Task: estimate the GGA-PBE result for trigonal TbMg8 (P-3m1) (spin-unpolarized).
Answer: modulus of elasticity in shear 11 GPa and elastic modulus 29 GPa

Task: estimate the r²SCAN+rVV10 result for orthorhombic Ba2AuN (Pbcm).
Answer: modulus of elasticity in shear 17 GPa and elastic modulus 44 GPa

Q: What does r²SCAN+rVV10 give for monoclinic LaCBr (C2/m)?
A: The ρ is 5.07 g cm⁻³, the energy above the convex hull of competing phases is 24 meV per atom, the E_coh is 5.79 eV per atom and the density of states at the Fermi energy is 0.38 per eV per atom.

Q: What does r²SCAN+rVV10 give for Ca3U2O9 (C2/c)?
A: The calculated lowest direct bandgap is 2.35 eV.

Task: estimate the r²SCAN result for cubic Hf4Os6IrGe6 (Im-3m).
Answer: ρ 15.29 g cm⁻³, E_coh 6.67 eV per atom and density of states at the Fermi energy 0.56 per eV per atom

Task: estimate the r²SCAN+D4 result for monoclinic (HClO)(BrClO) (P21).
Answer: volume 22 Å^3/atom

Q: What does HSE give for orthorhombic SrSbO2I (Cmcm)?
A: The calculated electronic band gap is 3.6 eV.

Task: estimate the r²SCAN result for rhombohedral TlCrS2 (R3m).
Answer: volume 21 Å^3/atom
In the lab, TlCrS2 (R3m) shows a volume of 19.80 Å³/atom (diffraction).

Q: What does r²SCAN+U give for cubic Sr2CrSbO6 (Fm-3m)?
A: The ρ is 6.02 g cm⁻³ and the energy above the convex hull of competing phases is 8 meV per atom.

Task: estimate the r²SCAN+rVV10 result for cubic NaCdSb (F-43m).
Answer: bulk modulus B 41 GPa

Q: What does r²SCAN give for tetragonal TiW3 (P4/mmm)?
A: The E_form is 0.0 eV per atom.

Task: estimate the HSE result for orthorhombic AgAsTeO6 (Imma).
Answer: calculated electronic band gap 0.8 eV

Task: estimate the r²SCAN result for tetragonal Cd5Zn3Se4S4 (P-4).
Answer: ρ 5.06 g cm⁻³, energy above the convex hull of competing phases 32 meV per atom and E_coh 2.80 eV per atom

Q: What does r²SCAN+U fit to orders give for cubic MoF3 (molybdenum trifluoride) (Pm-3m) (transition: Néel)?
A: The Curie–Weiss temperature Θ_CW from exchange parameters fitted to magnetic orderings is -362 K, the magnon bandwidth W from a fit to the energies of magnetic configurations is 61 meV and the magnon velocity from energy mapping is 21.8 km s⁻¹.

Task: estimate the PBEsol+DMFT at 600 K with a fixed double counting result for tetragonal CaMn2Ge2 (I4/mmm) (double counting: fixed, kelvin: 600).
Answer: smaller of the magnetic-ion shares of the valence and conduction band edge states in DMFT, taken as 0 when no gap exists or a wide band sets it 0.0 %

Task: estimate the r²SCAN result for cubic LiMn3N (Pm-3m).
Answer: volume 13 Å^3/atom

Q: What does HSE give for BaHB2O4(OH) (P1)?
A: The calculated electronic band gap is 7.0 eV.

Q: What does r²SCAN+D4 give for orthorhombic C2N2S (Cmcm)?
A: The ρ is 1.47 g cm⁻³ and the energy above the convex hull of competing phases is 666 meV per atom.

Q: What does GGA-PBEsol give for tetragonal Tl2Cd3Te4 (P42/nnm)?
A: The calculated electronic band gap is 0.3 eV.

Q: What does r²SCAN give for orthorhombic MnRhO4 (Cmmm)?
A: The E_form is -1.4 eV per atom.

Q: What does r²SCANh give for triclinic Mg2ZnBe2Se5 (P1)?
A: The net magnetization is 0.0 Bohr magnetons per atom.

Task: estimate the r²SCAN result for Ga2SnTe3 (R3m).
Answer: volume 34 Å^3/atom

Task: estimate the r²SCAN+U result for Mn2O3 (R3).
Answer: net magnetization 1.1 Bohr magnetons per atom

Task: estimate the r²SCAN result for orthorhombic Zr2Al (Fddd).
Answer: net magnetization 0.0 Bohr magnetons per atom